First-principles data

## VPd3 (space group Fmmm), +1% biaxial strain in the (001) plane
PBEsol results
net spin moment: 0.00 Bohr magnetons per atom

## CsCl-type CsBr (space group Pm-3m), -1.6% biaxial strain in the (110) plane
vdW-DF2 results
strain energy: 2.142 meV/atom
average of the two in-plane principal stresses (tension taken as positive): -0.526 GPa

## C12H12S4 (space group P2_1/c, monoclinic), at 8 GPa
DD-RSH-CAM results
computed minimum direct band gap: 2.183 eV

## Ta5Au7 (space group C2/m, monoclinic)
r2SCAN results
average of the 12 shortest interatomic distances from the Ta site: 2.901 Å

## BeCdSnO4 (space group P-42_1m, tetragonal)
HSE06 results
computed bandgap: 2.03 eV

## K3MoSe4 (space group I-43m, cubic), in the K3MoS4 lattice
r2SCAN results
net spin moment: 0.12 Bohr magnetons per atom

## HfTiP (space group P-62m, hexagonal)
r2SCAN results
remark: doubtful: two programs disagree under PBEsol
extinction coefficient k at 589 nm: 3.927

## Sc2FeGa4Sn2 (space group I4/mmm, tetragonal), (001) biaxial strain, ε = +1.5%
PBEsol results
average volume per atom: 18.9 Å^3/atom

## C4H12Br4FeAs (space group F-43m, cubic)
HSE06+D3 results
hole effective mass mh* harmonically averaged over directions: 1.565 m₀
largest single-site spin moment (m_max): 3.949 Bohr magnetons

## Mo3Pd2 (space group I4/mmm)
r2SCAN results
ρ_calc: 10.99 g/cm³
mean nearest-neighbour distance: 2.683 Å
cell parameter a: 2.683 Å
unit-cell parameter c: 21.02 Å
average of the 12 shortest interatomic distances from the Mo site: 2.793 Å

## MnFe3N4 (space group Pc)
LDA results
computed bandgap: 0.00 eV

## C2H5O3Re (space group P2_1/c, monoclinic), at 3 GPa
r2SCAN+D3(BJ) results
average volume per atom: 9.1 Å^3/atom
measured: C2H5O3Re (P21/c) at ambient pressure: volume = 11.16 Å³/atom (150 K, diffraction)

## Sc2CuAgO4 (space group P-6m2, hexagonal)
HSE06 results
bulk modulus B0: 139 GPa

## FeCo3Zn3O8 (space group C2/m)
PBE+U results
largest single-site spin moment (m_max): 4.230 Bohr magnetons

## C5H5Cl3Ti (space group P2_1/m, monoclinic), at 1.5 GPa
AM05 results
computed minimum direct band gap: 2.549 eV

## SiCl3 (space group R-3, rhombohedral), (0001) biaxial strain, ε = -2.4%
HSE06+D3 results
computed bandgap: 6.39 eV

## HfSn3S8 (space group P3m1, trigonal)
rev-vdW-DF2 results
hole effective mass mh* harmonically averaged over directions: 1.125 m₀

## ZrBi (space group P2_13, cubic)
PBEsol results
E_f: -0.48 eV atom⁻¹

## Zr6CSb (space group R-3, rhombohedral)
PBEsol results
average volume per atom: 20.3 Å^3/atom

## NiAg6 (space group I4/mmm, tetragonal)
PBEsol results
lowest zone-center optical phonon frequency (negative if imaginary): 55.18 1/cm

## Ta2W4C3N3 (space group P3m1, trigonal)
PBEsol results
E_f: -0.51 eV atom⁻¹

## TiVSn2S8 (space group P-3m1, trigonal)
PET-OMat-S (machine-learned potential) results
remark: doubtful: it includes the strain energy of another functional's geometry
E_f: -0.66 eV atom⁻¹

## C12H14N4O2 (space group P2_1/c, monoclinic)
HSE06+D3 results
remark: doubtful
hole effective mass mh* harmonically averaged over directions: 6.381 m₀

## vacancy-ordered double perovskite cesium hexabromotellurate, uniaxial strain ∥ [001]: -0.75%
PBEsol results
average electron effective mass: 0.39 m₀

## ordered In0.125Al0.875As (space group Pmm2, orthorhombic)
r2SCAN results
remark: doubtful
hole effective mass mh* harmonically averaged over directions: 0.278 m₀

## magnesium sulphide (space group P6_3mc, hexagonal), initial space group P63mc
HSE06 results
computed bandgap: 4.53 eV

## YGaN2 (space group P3m1, trigonal), in the InGaN2 lattice
PET-OMAD-S (machine-learned potential) results
bulk modulus B0: 179 GPa

## CdZn4Se5 (space group I-4m2)
MS2 results
average electron effective mass: 0.11 m₀

## KInCl3 (space group R-3)
SCAN results
E_f: -1.67 eV atom⁻¹

## ScPt2Cd (space group P4/mmm)
TM results
electronic DOS in a window of about ±0.2 eV centered on the Fermi energy: 0.277 states/eV per atom
average vF: 7.734 10⁵ m/s

## TiBr2Cl (space group Amm2), on the lattice of ZrBr2Cl
PBEsol+DMFT results
max. long-lived d moment (PM state): 0.794 Bohr magnetons
largest instantaneous d-shell magnetic moment: 1.486 Bohr magnetons

## InAl4AsPSb3 (space group P1, triclinic), ordered, space group P1, 60% unlike pairs
PBEsol results
E_f: -0.21 eV atom⁻¹